Computed values

Li2CrV3O8 [C2/c] by HSE06 -> theoretical direct band gap 1.59 eV
orthorhombic Sn3InAu2 [Ibam] by r2SCAN -> Au 5d PDOS per atom integrated over occupied states 9.6, barycentre of the filled part of the Au 5d band referenced to the Fermi energy -5.37 eV, In 5s PDOS per atom integrated over occupied states 1.5, barycentre of the filled part of the In 5s band referenced to the Fermi energy -5.07 eV, In 5p PDOS per atom integrated over occupied states 1.7, barycentre of the filled part of the In 5p band referenced to the Fermi energy -3.78 eV
trigonal SnTiS2 [P3m1], recoil-free γ-ray resonance absorption by tin-119 by r²SCAN+rVV10 -> Sn isomer shift δ (vs. CaSnO3 or SnO2) 3.11 mm/s, quadrupole splitting ΔEQ of Sn -1.43 mm/s, Vzz(Sn) 17.3 ×10²¹ V/m², Sn quadrupolar asymmetry parameter ηQ 0.00
PdBi [P21/c] by r2SCAN -> average volume per atom 21.4 Å³ per atom; vs experiment: PdBi (P63/mmc): volume = 22.04 Å³/atom (diffraction)
triclinic GaMn2ZnO6 [P1] by r²SCAN+U -> stiffness coefficient c24 -23.9 GPa, stiffness coefficient c25 -7.9 GPa, stiffness coefficient c26 -1.6 GPa, stiffness coefficient c34 -26.5 GPa, stiffness coefficient c35 -7.1 GPa, stiffness coefficient c36 -3.4 GPa
trigonal LiRbSiH6 [P312] by r2SCAN -> average volume per atom 12.6 Å³ per atom
tetragonal CuTa4Si [I422] by r2SCAN -> stiffness coefficient c11 376 GPa, stiffness coefficient c12 159 GPa, stiffness coefficient c13 137 GPa, stiffness coefficient c33 401 GPa, stiffness coefficient c44 165 GPa, stiffness coefficient c66 145 GPa
orthorhombic Mo5VTa6 [Immm] by r2SCAN -> stiffness coefficient c11 329 GPa, stiffness coefficient c12 152 GPa, stiffness coefficient c13 194 GPa, stiffness coefficient c22 384 GPa, stiffness coefficient c23 148 GPa, stiffness coefficient c33 338 GPa
tetragonal Pd6LaTe2 [I4mm] by r2SCAN -> λ at the reflectance dip 500 nm, reflectance at the dip minimum 42 %
trigonal La2Au4GeBi [P-3m1] by r2SCAN -> first-neighbor distance r(Au–Ge) 2.88 angstrom, shortest Au–Au distance 2.92 angstrom, first-neighbor distance r(Au–Bi) 2.98 angstrom, first-neighbor distance r(La–Au) 3.08 angstrom
trigonal BiPbO2F [P3m1] by r²SCAN+rVV10 -> conduction-band effective mass 0.44 m_e
orthorhombic K2P3 [Fddd] by r²SCAN+rVV10 -> mh* (∥ b) 1.9 m_e, hole effective mass along [001] 3.4 m_e, hole effective mass along a 4.3 m_e
orthorhombic Bi2AgYS5 [Cmc2_1] by r²SCAN+rVV10 shifted to the HSE06 gap -> real part of the refractive index for E ∥ a at 589 nm 3.37, refractive index nb at 589 nm 3.29, nc(589 nm) 3.22
orthorhombic CoGdKO3 [Cmcm] by r²SCAN+U -> effective mass of electrons along the crystallographic c axis 0.59 m_e, effective electron mass in the a direction 0.83 m_e
orthorhombic Ga9Rh2Y3 [Immm] by r2SCAN -> interband imaginary permittivity ε″ at 3 eV 17, interband imaginary permittivity ε″ at 5 eV 11
monoclinic Cu2Ba2O3 [C2/m] by r²SCAN shifted to the HSE06 gap -> direct-transition absorption onset at α = 1 × 10⁴ cm⁻¹ 3.70 eV, theoretical offset of the absorption onset above the band gap 0.17 eV, direct-transition absorption onset at α = 10 × 10⁴ cm⁻¹ 3.95 eV, direct absorption coefficient at 589 nm 0.00 per μm, theoretical maximum power conversion efficiency of a 0.5 μm thick solar cell from direct absorption 0.6 %